First-principles data

1. rhombohedral As4Se3 (tetraarsenic triselenide) in R-3m, No. 166, at p = 3 GPa: HSE06+D3(BJ) calculated band gap 0.00 eV
2. orthorhombic KSnH in Ama2, No. 40: PET-OMAD-S (machine-learned potential) (remark: without LO-TO splitting) highest Γ-point phonon frequency 1439 cm-1
3. monoclinic ScTaO4 (scandium orthotantalate) in C2/m, No. 12: SevenNet-l3i5 (machine-learned potential) bulk elastic modulus 163 GPa
4. MgBe2ZnS4 in P-42m: GGA-PBEsol C33 126.3 GPa, C44 46.23 GPa, max. Γ phonon freq. (computed cell) 559.1 cm-1, ν_VRH 0.298, longitudinal acoustic velocity (polycrystalline average) 6.780 km/s, polycrystalline transverse sound velocity 3.635 km/s
5. tetragonal Na2SeO4 (disodium selenate) in I-42m, No. 121, fixed Na2TeO4 cell: AM05 mean electronic dielectric constant ε_∞ 2.052, isotropically averaged refractive index n(λ → ∞) 1.433, Δn (n_e − n_o) 0.006 [observed: unstrained Na2SeO4 (Fddd): refractive index 1.52 (powder, at 589 nm, middle principal value, grain immersion)]
6. rock-salt cadmium monoxide, -1.6% axial strain in the [001] direction: r²SCAN+D3(BJ) (remark: doubtful: the gap is so narrow that the bands may be crossed or inverted) calculated band gap 0.03 eV [observed: unstrained CdO (rocksalt, Fm-3m): band gap 0.84 eV (300 K, indirect)]
7. trigonal AlB2N3 in P3m1, No. 156, at p = 2.5 GPa: GGA-PBEsol frequency of the lowest Γ-point optical mode (negative values denote imaginary frequencies) 234.5 cm-1, mean phonon thermal conductivity κ_ph at a temperature of 300 K 137.2 W/(m K), lattice thermal conductivity perpendicular to the c axis at 300 K 156.9 W/(m K), Tr(κ_L)/3 at 300 K with zero isotopic mass variance 148.0 W/(m K)
8. orthorhombic InAl2P2Sb in Imm2, No. 44: GGA-PBEsol Voigt–Reuss–Hill shear modulus 34.25 GPa, polycrystalline Young's modulus (Hill) 87.92 GPa, ν_VRH 0.284, Vickers hardness (empirical model) 5.171 GPa, longitudinal acoustic velocity (polycrystalline average) 5.335 km/s